DFT results

compound & space group & case & method & remark & result & measured \\
\hline
Ba$_{3}$SnO$_{4}$ & I4/mmm, no. 139 & - & hybrid DFT (HSE06) & - & E$_{form}$ -1.95 eV per atom & - \\
MnFe$_{2}$Co & R$\bar{3}$m, no. 166 & - & DFT-PBEsol & doubtful & volume 10.3 Å3/atom & - \\
BaPt$_{2}$Zn$_{2}$ & I4/mmm, no. 139 & at a pressure of 1 GPa & hybrid DFT (HSE06) & - & computed energy gap 0.00 eV & - \\
Ga$_{3}$Al$_{2}$N$_{2}$As$_{3}$ & R3m, no. 160 & keeping the Ga$_{3}$Al$_{2}$N$_{2}$P$_{3}$ lattice & SevenNet-l3i5 (machine-learned potential) & without LO-TO splitting & highest Γ-point phonon frequency 629 1/cm & - \\
TiNbRu$_{3}$Ga & Amm2, no. 38 & ε_[001] = -1.5%, uniaxial & hybrid DFT (HSE06) & - & computed energy gap 0.00 eV & - \\
TiPtCu & P-6m2 & - & BLYP & - & volume 15.4 Å3/atom & - \\
MgPb2SnS4 & P2/m & - & TM & - & volume 23.4 Å3/atom & - \\
Zr$_{2}$PdN & R$\bar{3}$m, no. 166 & - & PET-OMat-S (machine-learned potential) & without LO-TO splitting & highest Γ-point phonon frequency 486 1/cm & - \\
AgNi & Pm$\bar{3}$m, no. 221 & - & r2SCAN+rVV10 & - & density of electronic states g(E) within roughly 0.2 eV on either side of the Fermi level 1.298 states/eV per atom; mean Fermi velocity ⟨v$_{F}$⟩ 2.342 10⁵ m/s; DOS spin polarization near E$_{F}$ -78.87 %; maximum site-projected spin moment 0.315 μB & - \\
InAl$_{2}$NAs$_{2}$ & I$\bar{4}$m2, no. 119 & +1% isotropic strain within the (001) plane & DFT-PBEsol & - & computed energy gap 0.00 eV & - \\
BaCu$_{2}$GeS$_{4}$ & P3$_{1}$21, no. 152 & at a pressure of 1 GPa & Hartree-Fock & - & computed energy gap 9.19 eV & BaCu2GeS4 (P3121) at ambient pressure: band gap 2.47 eV (powder) \\
PdPtSb & F$\bar{4}$3m, no. 216 & - & rSCAN & - & density of electronic states g(E) within roughly 0.2 eV on either side of the Fermi level 0.564 states/eV per atom; mean Fermi velocity ⟨v$_{F}$⟩ 7.617 10⁵ m/s & - \\